Simulation summary

Formula & Space group & Case & expt. & Method & Remark & Result \\
\hline
Heusler Co2MnGa & No. 225 & uniaxial [110] strain of +1.6%, laterally clamped & unstrained Co2MnGa (Fm-3m): band gap = 0 eV (a metal, no gap) & r2SCAN & - & calculated Eg 0.00 eV \\
ordered Zr0.75Hf0.25Al2 & No. 156 & - & - & BEEF-vdW & - & near-Fermi-level density of states (DOS, window half-width ≈ 0.4 eV) 0.377 states/eV per atom \\
CaRu2S2O4 & No. 5 & - & - & PBEsol & doubtful & average distance from O to its 2 nearest neighbors 1.940 Å; average distance from S to its 2 nearest neighbors 2.310 Å \\
AuAgO2 (gold silver oxide) & No. 53 & - & - & HSE06 & - & calculated Eg 1.78 eV \\
Sc-Pt-Ag compound Sc4PtAg3 & No. 123 & - & - & PBEsol & - & near-Fermi-level density of states (DOS, window half-width ≈ 0.2 eV) 0.814 states/eV per atom; shear modulus (VRH average) 33.01 GPa; modulus of elasticity (Hill average) 89.47 GPa; elastic tensor component C11 130.4 GPa; elastic tensor component C12 92.30 GPa; elastic tensor component C13 89.52 GPa \\
Sc2HfN (scandium hafnium nitride) & No. 71 & ε_biax = +2.4% in the (001) plane & - & PET-OMat-S (machine-learned potential) & - & atomic volume 18.6 Å³ per atom \\
SrAg6F8 (strontium silver fluoride) & No. 148 & uniaxially strained by +1.5% along [1-100] & - & r2SCAN & - & E_strained − E_unstrained 0.052 meV per atom; uniaxial normal stress (compression negative) 0.058 GPa \\
Cd2HgMgS4 (cadmium mercury magnesium sulfide) & No. 160 & - & - & PET-OMat-S (machine-learned potential) & - & atomic volume 25.6 Å³ per atom \\
BaB2GeO6 & No. 148 & uniaxially strained by -0.75% along [0001] & - & MACE-MPA-0 (machine-learned potential) & - & E_strained − E_unstrained 0.144 meV per atom; uniaxial normal stress (compression negative) -0.506 GPa \\
Ta-Co compound TaCo5 & No. 65 & - & - & rVV10 & - & near-Fermi-level density of states (DOS, window half-width ≈ 0.4 eV) 1.124 states/eV per atom; spin polarization near EF -36.24 %; max. atomic spin moment ms 1.263 μ_B \\
CaMg3Se4 (calcium magnesium selenide) & No. 8 & - & - & PET-OMat-S (machine-learned potential) & - & atomic volume 29.0 Å³ per atom \\
RbNaMg2P2 & P4mm & - & - & r2SCAN & doubtful & reciprocal of the direction-averaged inverse hole effective mass 0.755 m_e \\
CuSc2O & R3m & -1.5% biaxial strain in the (0001) plane & - & SevenNet-0 (machine-learned potential) & - & minimum optical phonon frequency ω_min at the Γ point (imaginary modes negative) 121.0 cm⁻¹ \\
Ga2In2AlN5 (gallium indium aluminum nitride) & No. 166 & - & - & r2SCAN & - & minimum optical phonon frequency ω_min at the Γ point (imaginary modes negative) 84.97 cm⁻¹ \\
LaPt3P (lanthanum platinum phosphide) & No. 99 & - & - & HSE06 & without LO-TO splitting & ω_max(Γ) 399 cm⁻¹ \\
AlGaB2Sb3As & No. 6 & - & - & r2SCAN & - & formation energy 0.12 eV atom⁻¹ \\
In2Ga4As3Sb3 & No. 156 & - & - & PET-OMat-S+D3(BJ) (machine-learned potential) & - & minimum optical phonon frequency ω_min at the Γ point (imaginary modes negative) 25.92 cm⁻¹; orientation-averaged phonon thermal conductivity at 300 K 11.43 W/(m·K); κL (⊥ c, 300 K) 12.63 W/(m·K); κph ∥ c at 300 K 9.023 W/(m·K); average lattice thermal conductivity of the isotopically pure crystal at 300 K 11.53 W/(m·K) \\
CdThF6 (cadmium thorium fluoride) & No. 225 & - & - & HSE06 & - & calculated direct band gap 8.220 eV; reciprocal of the direction-averaged inverse hole effective mass 0.969 m_e; shear modulus (VRH average) 19.70 GPa; modulus of elasticity (Hill average) 53.50 GPa; elastic tensor component C11 142.4 GPa; elastic tensor component C12 22.77 GPa \\
NaH2I & Pmmn & - & - & HSE06 & - & calculated direct band gap 5.033 eV \\
Pd-Pt-Cu compound PdPt2Cu & No. 123 & - & - & HSE06 & - & atomic volume 14.3 Å³ per atom \\
K3AlP2 (potassium aluminum phosphide) & No. 72 & +2.4% biaxial strain in (001), no Poisson relaxation & - & HSE06 & - & calculated direct band gap 1.393 eV \\
In2Ga3AsP4 & No. 160 & - & - & AM05 & - & calculated direct band gap 0.260 eV \\
Hf-Rh-Cu-Sn compound HfRhCuSn & No. 216 & - & - & HSE06 & - & bulk modulus 166 GPa \\
CaMg7O8 & P3m1 & - & - & r2SCAN & - & static relative permittivity 6.1 \\